DFT results

DFT (r2SCAN) run on AgIn (Pnma) finished: volume = 20.8 Å³ per atom
DFT (r2SCAN) run on orthorhombic K₂GeOS₂ (Cmc2₁, no. 36) finished: modulus of elasticity in shear = 12 GPa, Young's modulus = 31 GPa
DFT (r2SCAN) run on BiCu3S3 (P212121), (001) surface finished: specific surface energy = 0.39 J/m^2
DFT (r2SCAN) run on orthorhombic Mn₂FeGe₃ (Cmmm, no. 65) finished: volume = 14.9 Å³ per atom
hybrid DFT (HSE06) run on CdSnO3 (Pnma) finished: calculated min. direct gap = 2.57 eV, calculated band gap including spin-orbit coupling = 2.57 eV; vs lab value: optical gap = 3.0 eV (at an unstated temperature), band gap = 3.0 eV (powder)
r2SCAN+rVV10 run on tetragonal Cs₃PdBr₅ (P4/mbm, no. 127), (1 1 0) surface plane finished: specific surface energy = 0.23 J/m^2
DFT (r2SCAN) run on triclinic Cr₇TiO₁₂ (P1, no. 1) finished: modulus of elasticity in shear = 106 GPa, Young's modulus = 275 GPa
hybrid DFT (HSE06) run on orthorhombic MgTa₂N₄ (Cmcm, no. 63) finished: formation energy per atom = -1.06 eV per atom